According to r2SCAN+D3(BJ), orthorhombic BaSi₂ [Pnma] has a calculated widest band gap in the vicinity of the Fermi level of 0.985 eV and a calculated electronic gap between occupied and empty levels of 0.985 eV. In the lab, it shows a band gap of 1.3 eV (orthorhombic, BaSi2 type, 300 K, indirect; one of two listed values).
According to HSE06, the In_Os defect in Cs₂K₂OsO₄ [C2/m] (1 in 4) has a calculated widest band gap in the vicinity of the Fermi level of 1.252 eV, a calculated electronic gap between occupied and empty levels of 0.047 eV, a net spin magnetisation per cell of 5 μ_B and a max. atomic spin moment ms of 0.982 μ_B.
According to r2SCAN, the Sn_P defect in CsMg₄PAs₂ [P4/mmm] (1 in 4) has a calculated widest band gap in the vicinity of the Fermi level of 1.150 eV and a calculated electronic gap between occupied and empty levels of 0.000 eV.
At the vdW-DF2 level, the S_O defect in K₂H₂MnOF₅ [P2₁/m] (1 in 4) (remark: not the ground state; doubtful) shows a calculated widest band gap in the vicinity of the Fermi level of 0.584 eV.
According to r2SCAN+D3(BJ), the V_H⁰ defect in Ca₅P₃H [P6₃/mcm] (36-atom cell) has a calculated widest band gap in the vicinity of the Fermi level of 0.692 eV and a calculated electronic gap between occupied and empty levels of 0.692 eV.
According to PBE0, the Se_S defect (site 1 of 3) in 6H-ZnS (1 in 24) has a calculated widest band gap in the vicinity of the Fermi level of 3.913 eV and a calculated electronic gap between occupied and empty levels of 3.913 eV. In experiments on undoped ZnS (6H, P63mc), the band gap is 3.84 eV.
At the HSE06 level, the V_N⁰ defect (next to 4 In and 2 Sc) in Sc₂In₂GaN₅ [Immm] (30-atom cell) shows a calculated widest band gap in the vicinity of the Fermi level of 1.547 eV and a calculated electronic gap between occupied and empty levels of 0.000 eV.
According to HSE06, the Sb_Te defect in Ra₂TeF₂ [I4/mmm] (1 in 5) (remark: doubtful: the run may have ended in a false, metastable or unconverged electronic or spin state) has a calculated widest band gap in the vicinity of the Fermi level of 2.341 eV.
At the HSE06 level, ordered Mg₀.₂₅Zn₀.₇₅O [I4/mmm] shows a calculated widest band gap in the vicinity of the Fermi level of 3.157 eV and a calculated electronic gap between occupied and empty levels of 3.157 eV. Experiment gives Mg0.25Zn0.75O (alloy, wurtzite, P63mc) a band gap of 3.8 eV (film, 300 K, optical absorption).
According to PBE0, Ti substituting for In (site 7 of 7) in In7NP3As3 [Imm2] (1 in 14) (remark: doubtful: a hybrid seldom loses a moment, so this one has probably kept a false state from its start) has a calculated widest band gap in the vicinity of the Fermi level of 0.330 eV, a calculated electronic gap between occupied and empty levels of 0.000 eV, a net spin magnetisation per cell of 0.000 μ_B and a max. atomic spin moment ms of 0.000 μ_B.
According to mBJ, the Ge_As⁰ defect in BeGePAs [Cc] (40-atom cell) has a calculated widest band gap in the vicinity of the Fermi level of 1.062 eV and a calculated electronic gap between occupied and empty levels of 0.000 eV.
According to r2SCAN, a neutral As vacancy (site 4 of 4) in Al2PAs [R3m] (48-atom cell) has a calculated widest band gap in the vicinity of the Fermi level of 0.628 eV and a calculated electronic gap between occupied and empty levels of 0.000 eV.
According to HSE06, the Cd_In defect in InGa₂AlSb₄ [P4̄m2] (1 in 4) has a calculated widest band gap in the vicinity of the Fermi level of 0.644 eV and a calculated electronic gap between occupied and empty levels of 0.000 eV.
According to DD-r2SCANH, Ba₂ZnUO₆ [Fm3̄m] has a calculated widest band gap in the vicinity of the Fermi level of 4.214 eV and a calculated electronic gap between occupied and empty levels of 4.214 eV.
According to HSE06, the Oᵢ⁰ defect in BaMnS₂O₈ [P321] (36-atom cell) has a calculated widest band gap in the vicinity of the Fermi level of 6.210 eV, a calculated electronic gap between occupied and empty levels of 6.210 eV, a net spin magnetisation per cell of 15 μ_B and a max. atomic spin moment ms of 4.424 μ_B.
According to r2SCANh, Ni substituting for Ti in LiNbO3-type MgTiO3 [R3c] (1 in 8) has a calculated widest band gap in the vicinity of the Fermi level of 2.583 eV and a calculated electronic gap between occupied and empty levels of 2.583 eV. Measurements on undoped MgTiO3 (geikielite, R-3) find a band gap of 3.7 eV.
At the PBE0 level, LiZn₂GaSe₄ [I4̄2m] shows a calculated widest band gap in the vicinity of the Fermi level of 3.346 eV and a calculated electronic gap between occupied and empty levels of 3.346 eV.
At the HSE06 level, V substituting for Cu in Cu2ZnSnSe4 [I-42m] (1 in 8) (remark: doubtful: the moment doesn't fit the electron count, so bands are partly filled on this k-mesh) shows a calculated widest band gap in the vicinity of the Fermi level of 0.479 eV, a calculated electronic gap between occupied and empty levels of 0.000 eV, a net spin magnetisation per cell of 3.25 μ_B and a max. atomic spin moment ms of 2.488 μ_B. When undoped Cu2ZnSnSe4 (tetragonal, I-4) is measured, the band gap is 1.0 eV.
According to HSE06, the Ti_La defect in monoclinic LaVO₄ (1 in 4) (remark: doubtful) has a calculated widest band gap in the vicinity of the Fermi level of 2.364 eV. Experimentally, LaVO4 (P21/c) has an optical gap of 3.4 eV (roughly, from a Tauc plot that assumes an indirect gap, at room temperature, by diffuse reflectance, on a polycrystal).
At the r2SCAN level, Cu₂InGaO₄ [Imm2] shows a calculated widest band gap in the vicinity of the Fermi level of 0.852 eV and a calculated electronic gap between occupied and empty levels of 0.852 eV.
According to r2SCAN, the V_Sb⁰ defect in ordered GaAs₀.₆Sb₀.₄ [I4̄m2] (30-atom cell) has a calculated widest band gap in the vicinity of the Fermi level of 0.348 eV and a calculated electronic gap between occupied and empty levels of 0.000 eV. Experiment gives GaAs0.6Sb0.4 (alloy, F-43m) a band gap of 0.95 eV (298 K, E0 transition; flash-evaporated films and bulk samples, optical measurement).
At the r2SCAN level, Bi substituting for Hf in SrHfO3 [Pnma] (1 in 8) (remark: doubtful: the moment doesn't fit the electron count, so bands are partly filled on this k-mesh) shows a calculated widest band gap in the vicinity of the Fermi level of 2.193 eV and a calculated electronic gap between occupied and empty levels of 0.000 eV. In experiments on SrHfO3 (Pnma), the band gap is 6.1 eV (film, spectroscopic ellipsometry).
According to EV93, NaYIn₂I₆ [R3] has a calculated widest band gap in the vicinity of the Fermi level of 2.554 eV and a calculated electronic gap between occupied and empty levels of 2.554 eV.
According to DD-r2SCANH, the Ga_In defect in orthorhombic perovskite YInO₃ (25% Ga) has a calculated widest band gap in the vicinity of the Fermi level of 5.547 eV and a calculated electronic gap between occupied and empty levels of 5.547 eV. Experiment gives undoped YInO3 (P63cm) a band gap of 3.8 eV (powder, diffuse reflectance edge).
At the OFR2 level, Ga₅AlN₆ [Pmm2] shows a calculated widest band gap in the vicinity of the Fermi level of 1.996 eV and a calculated electronic gap between occupied and empty levels of 1.996 eV.
According to HSE06, the Cuᵢ⁰ defect in SrNi₂TeO₆ [R3] (40-atom cell) (remark: doubtful) has a calculated widest band gap in the vicinity of the Fermi level of 1.199 eV.
According to AM05, the Ti_Cd defect in hexagonal CdSe (25% Ti) has a calculated widest band gap in the vicinity of the Fermi level of 0.972 eV and a calculated electronic gap between occupied and empty levels of 0.000 eV. As measured, undoped CdSe (hexagonal, P63mc) has a band gap of 1.75 eV (293 K).
At the HSE06 level, the Si_Sb defect in K₂Li₄AsSb [Pmm2] (1 in 4) (remark: doubtful) shows a calculated widest band gap in the vicinity of the Fermi level of 0.620 eV.
At the WC level, the La_Sr defect in NaSrRhF₆ [P312] (25% La) shows a calculated widest band gap in the vicinity of the Fermi level of 1.188 eV and a calculated electronic gap between occupied and empty levels of 0.000 eV.
At the HSE06 level, Bi₂Ge₃O₉ [P6₃/m] shows a calculated widest band gap in the vicinity of the Fermi level of 4.682 eV and a calculated electronic gap between occupied and empty levels of 4.682 eV.
At the CAM-B3LYP level, Sr substituting for Ba (site 1 of 2) in BaBr2 [P31m] (1 in 9) shows a calculated widest band gap in the vicinity of the Fermi level of 7.924 eV and a calculated electronic gap between occupied and empty levels of 7.924 eV.
At the vdW-DF2 level, the Ag_Mg defect (site 1 of 2) in Mg₃Cd₃Zn₂S₈ [P4̄] (1 in 6) shows a calculated widest band gap in the vicinity of the Fermi level of 1.357 eV and a calculated electronic gap between occupied and empty levels of 0.000 eV.